First-principles data

When ordered CdS₀.₄Se₀.₄Te₀.₂ [#119] is calculated with Stillinger-Weber (force field) (remark: without LO-TO splitting), the highest phonon wavenumber at q = 0 (without LO–TO splitting) is 373 1/cm.

When a sheet of CdZnCl4 is calculated with optB88-vdW (remark: without LO-TO splitting), the highest phonon wavenumber at q = 0 (without LO–TO splitting) is 238 1/cm.

When Hf₂AgCd [#99] (biaxially strained by +3% in the (001) plane, cell otherwise fixed) is calculated with PET-OMAD-S (machine-learned potential) (remark: without LO-TO splitting), the highest phonon wavenumber at q = 0 (without LO–TO splitting) is 143 1/cm.

When LaYSc₂O₆ [#123] is calculated with SevenNet-0 (machine-learned potential) (remark: without LO-TO splitting), the highest phonon wavenumber at q = 0 (without LO–TO splitting) is 767 1/cm.

When a sheet of InTe (on the lattice of InSe) is calculated with PET-OMat-S (machine-learned potential) (remark: without LO-TO splitting), the highest phonon wavenumber at q = 0 (without LO–TO splitting) is 215 1/cm.

We ran r2SCAN on PbGe [F-43m] (remark: without LO-TO splitting) and found that its highest phonon wavenumber at q = 0 (without LO–TO splitting) is 181 1/cm.

When Rb₂CaH₄ [#139] (biaxial ε∥ = -2%, (110) plane) is calculated with r2SCAN (remark: without LO-TO splitting), the highest phonon wavenumber at q = 0 (without LO–TO splitting) is 1198 1/cm.

We ran PBE on SrTl [#221] (biaxial ε∥ = +1.2%, (001) plane) (remark: without LO-TO splitting) and found that its highest phonon wavenumber at q = 0 (without LO–TO splitting) is 84 1/cm.

When Ru₂AsSe [#25] is calculated with LDA (remark: without LO-TO splitting), the highest phonon wavenumber at q = 0 (without LO–TO splitting) is 288 1/cm.

When HfSi (hafnium monosilicide) [#65] is calculated with MACE-MPA-0 (machine-learned potential) (remark: without LO-TO splitting), the highest phonon wavenumber at q = 0 (without LO–TO splitting) is 307 1/cm.

We ran PBEsol on AgO (argentic oxide) [#131] (biaxially strained by +1.5% in the (001) plane, cell otherwise fixed) (remark: without LO-TO splitting) and found that its highest phonon wavenumber at q = 0 (without LO–TO splitting) is 453 1/cm.

When TaRu₃ [#221] (using the TaCo₃ cell parameters) is calculated with PBE (remark: without LO-TO splitting), the highest phonon wavenumber at q = 0 (without LO–TO splitting) is 329 1/cm.

When HfSnSi₂O₈ [#119] is calculated with PBE (remark: without LO-TO splitting), the highest phonon wavenumber at q = 0 (without LO–TO splitting) is 969 1/cm.

We ran MACE-MPA-0 (machine-learned potential) on Zr3MoTi4Si8 [Pmm2] (remark: without LO-TO splitting) and found that its highest phonon wavenumber at q = 0 (without LO–TO splitting) is 368 1/cm.

When cinnabar-type mercury(II) telluride (biaxial ε∥ = +2.25%, (0001) plane) is calculated with r2SCAN (remark: without LO-TO splitting), the highest phonon wavenumber at q = 0 (without LO–TO splitting) is 180 1/cm. Experimentally, HgTe (zinc blende, F-43m) has a highest zone-centre phonon of 116 cm⁻¹ (film, 1.5 K, resonant Raman scattering).

When NaMoS3 [Pm-3m] (at 6 GPa) is calculated with LDA (remark: without LO-TO splitting), the highest phonon wavenumber at q = 0 (without LO–TO splitting) is 434 1/cm.

When LaAlO3 [I4/mcm] (+3% uniaxial strain along [001], other dimensions held) is calculated with PBE (remark: without LO-TO splitting), the highest phonon wavenumber at q = 0 (without LO–TO splitting) is 697 1/cm.

We ran PBEsol on BaCd₂P₂ [#164] (remark: without LO-TO splitting) and found that its highest phonon wavenumber at q = 0 (without LO–TO splitting) is 257 1/cm. In the lab, it shows a highest zone-centre phonon of 262 cm⁻¹ (powder, Raman).

We ran PBE+D3(BJ) on BiPTe2 [P3m1] (remark: without LO-TO splitting) and found that its highest phonon wavenumber at q = 0 (without LO–TO splitting) is 254 1/cm.

When wurtzite aluminium nitride [#186] is calculated with LDA (remark: without LO-TO splitting), the highest phonon wavenumber at q = 0 (without LO–TO splitting) is 733 1/cm. Experimentally, AlN (F-43m) has a highest zone-centre phonon of 646 cm⁻¹ (film, infrared spectroscopic ellipsometry).

When KCdI₃ [#221] (P = 8 GPa) is calculated with PBEsol (remark: without LO-TO splitting), the highest phonon wavenumber at q = 0 (without LO–TO splitting) is 211 1/cm.

We ran r2SCAN on ordered Ge₀.₅Sn₀.₅O₂ [#186] (using the GeTiO₄ cell parameters) (remark: without LO-TO splitting) and found that its highest phonon wavenumber at q = 0 (without LO–TO splitting) is 1194 1/cm.

When TiO2-II [Pbcn] (-1% uniaxial strain along [001]) is calculated with rigid-ion Morse (force field) (remark: without LO-TO splitting), the highest phonon wavenumber at q = 0 (without LO–TO splitting) is 855 1/cm. In the lab, unstrained TiO2 (rutile, P42/mnm) shows a highest zone-centre phonon of 826 cm⁻¹ (B2g, highest Raman-active mode).

We ran PBEsol on ordered Ga₀.₅Al₀.₅Sb [#115] (remark: without LO-TO splitting) and found that its highest phonon wavenumber at q = 0 (without LO–TO splitting) is 325 1/cm.